{"compound": "Sn2Ge5C", "space_group": "P3m1", "method": "PET-OMat-S (machine-learned potential)", "volume [Å³ per atom]": 23.9}
{"compound": "HfZrGe2O8", "space_group": "P2", "system": "+1% biaxial strain in the (100) plane", "method": "DFT-PBEsol", "volume [Å³ per atom]": 12.3}
{"compound": "rock-salt hafnium(IV) carbide", "space_group": "No. 225", "system": "under uniaxial strain of -1% in the [001] direction", "method": "PET-MAD-S 1.6 (machine-learned potential)", "volume [Å³ per atom]": 12.4}
{"compound": "RuFe2Pd", "space_group": "No. 123", "system": "at a pressure of 8 GPa", "method": "DFT-PBEsol", "remark": "doubtful", "volume [Å³ per atom]": 12.5}
{"compound": "In4SeS3", "space_group": "Pm", "method": "DFT (r2SCAN)", "volume [Å³ per atom]": 25.6}
{"compound": "TaCo2Al", "space_group": "P4/mmm", "method": "MACE-MPA-0 (machine-learned potential)", "volume [Å³ per atom]": 13.0}
{"compound": "ordered Hf0.5Zr0.5O2", "space_group": "No. 115", "system": "ε_biax = -1.5% in the (100) plane", "method": "DFT-PBEsol", "volume [Å³ per atom]": 10.8}
{"compound": "Hg2AsCl", "space_group": "No. 156", "method": "PET-MAD-S 1.6 (machine-learned potential)", "volume [Å³ per atom]": 30.5}
{"compound": "NbTi3O8", "space_group": "No. 10", "method": "DFT-PBE", "volume [Å³ per atom]": 11.0}
{"compound": "ScI3O9", "space_group": "P63", "method": "DFT-PBEsol", "volume [Å³ per atom]": 15.3, "observed": "ScI3O9 (R-3): volume = 14.67 Å³/atom (diffraction)"}
{"compound": "ScBiO3", "space_group": "Pm-3m", "method": "DFT-PBEsol", "volume [Å³ per atom]": 13.1, "observed": "ScBiO3 (C2): volume = 13.73 Å³/atom (diffraction)"}
{"compound": "Ti4Al2CN", "space_group": "No. 164", "method": "DFT-PBEsol", "volume [Å³ per atom]": 13.3}
{"compound": "VNb2TaO8", "space_group": "No. 10", "method": "MACE-MPA-0 (machine-learned potential)", "volume [Å³ per atom]": 12.1}
{"compound": "cadmium metastannate", "space_group": "No. 155", "method": "DFT-PBEsol", "volume [Å³ per atom]": 13.0}
{"compound": "ZrWSiN", "space_group": "No. 160", "system": "at a pressure of 10 GPa", "method": "PET-MAD-S 1.6 (machine-learned potential)", "remark": "doubtful: it relaxed to a cell whose proportions differ from the given one's by over 8%", "volume [Å³ per atom]": 13.2}
{"compound": "fluorite-type tin(IV) oxide", "method": "DFT-PBE", "volume [Å³ per atom]": 11.4, "observed": "SnO2 (P42/mnm): volume = 11.97 Å³/atom (diffraction)"}
{"compound": "rock-salt niobium(III) nitride", "method": "DFT (r2SCAN)", "volume [Å³ per atom]": 11.0, "observed": "volume = 10.57 Å³/atom (diffraction)"}
{"compound": "In2Ga3AlSb6", "space_group": "No. 156", "system": "ε_biax = +0.5% in the (0001) plane", "method": "PET-MAD-S 1.6 (machine-learned potential)", "volume [Å³ per atom]": 31.2}
{"compound": "Au2PbP2", "space_group": "No. 63", "method": "DFT-PBEsol", "volume [Å³ per atom]": 20.6, "observed": "volume = 20.64 Å³/atom (diffraction)"}
{"compound": "zircon-type hafnium(IV) silicate", "system": "under uniaxial strain of +3.6% in the [100] direction", "method": "DFT-PBE", "volume [Å³ per atom]": 11.3, "observed": "unstrained HfSiO4 (I41/amd): volume = 10.73 Å³/atom (diffraction)"}
{"compound": "TaZrSi2", "space_group": "No. 166", "method": "DFT (r2SCAN)", "volume [Å³ per atom]": 18.2}
{"compound": "HfSiC2", "space_group": "No. 186", "system": "under uniaxial strain of +3% in the [11-20] direction", "method": "DFT-PBEsol", "volume [Å³ per atom]": 13.1}
{"compound": "ScB4N5", "space_group": "R3m", "method": "DFT-PBEsol", "volume [Å³ per atom]": 7.2}
{"compound": "RuCoNiGe6", "space_group": "C2/m", "method": "DFT-PBE", "volume [Å³ per atom]": 16.2}